According to PBEsol, a nanosheet of VWS2Se2 (+1% uniaxial strain in its plane, at right angles to a shortest lattice vector) has a cell length a of 3.206 Å, a unit-cell edge length b of 5.638 Å, an average nearest-neighbor distance of 2.393 Å, an out-of-plane distance between the outermost atoms of 3.129 Å, a minimum first-shell distance around W of 2.377 Å and a largest W–ligand distance in the first coordination shell of 2.519 Å.
According to PBE, Sn2Si3Ge4C (P3m1) (at 2 GPa) has a cell length a of 3.909 Å, a lattice parameter c of 16.47 Å, a crystal density of 4.755 g/cc, an average nearest-neighbor distance of 2.341 Å, a minimum first-shell distance around Sn of 2.551 Å and a largest Sn–ligand distance in the first coordination shell of 2.639 Å.
According to PBEsol, Si5GeN8 (Pm) (+3% uniaxial strain along [100]) has a cell length a of 7.927 Å, a unit-cell edge length b of 2.939 Å, a lattice parameter c of 7.712 Å, a crystal density of 3.501 g/cc, an average nearest-neighbor distance of 1.752 Å and a minimum first-shell distance around N of 1.723 Å.
According to PBEsol, ZrTaWSi6 (P2) (+1.5% uniaxial strain along [010]) has a cell length a of 4.755 Å, a unit-cell edge length b of 6.682 Å, a lattice parameter c of 4.769 Å, a crystal density of 7.857 g/cc, an average nearest-neighbor distance of 2.580 Å and a minimum first-shell distance around W of 2.587 Å.
According to PBE, ZrTi6N7 (R-3m) has a cell length a of 3.042 Å, a lattice parameter c of 52.18 Å, a crystal density of 5.676 g/cc, an average nearest-neighbor distance of 2.140 Å, a minimum first-shell distance around N of 2.124 Å and a largest N–ligand distance in the first coordination shell of 2.256 Å.
At the PBE+D3(BJ) level, LiAuI4 (P21/c) (+0.5% biaxial strain in the (001) plane) shows a cell length a of 7.092 Å, a unit-cell edge length b of 4.284 Å, a lattice parameter c of 14.25 Å, a crystal density of 6.133 g/cc, an average nearest-neighbor distance of 2.717 Å and a minimum first-shell distance around Au of 2.666 Å. In experiments on LiAuI4 (P21/c), a = 7.1, b = 4.339 Å (diffraction, on the paper's own axes).
At the r2SCAN+rVV10 level, SnMoS2Se2 (P3m1) shows a cell length a of 3.448 Å, a lattice parameter c of 25.16 Å, a crystal density of 5.598 g/cc, an average nearest-neighbor distance of 2.559 Å, a minimum first-shell distance around S of 2.469 Å and a largest S–ligand distance in the first coordination shell of 2.569 Å.
According to r2SCAN, cubic GeSe (at 1 GPa) has a cell length a of 5.587 Å, a crystal density of 5.775 g/cc, an average nearest-neighbor distance of 2.793 Å, a minimum first-shell distance around Se of 2.793 Å, a largest Se–ligand distance in the first coordination shell of 2.793 Å and a volumetric strain of -1.591 %. In experiments on GeSe (high-temperature cubic B1, Fm-3m) at ambient pressure, a = 5.73 Å. In experiments on GeSe (orthorhombic, Pnma) at ambient pressure, the density is 5.52 g/cm³.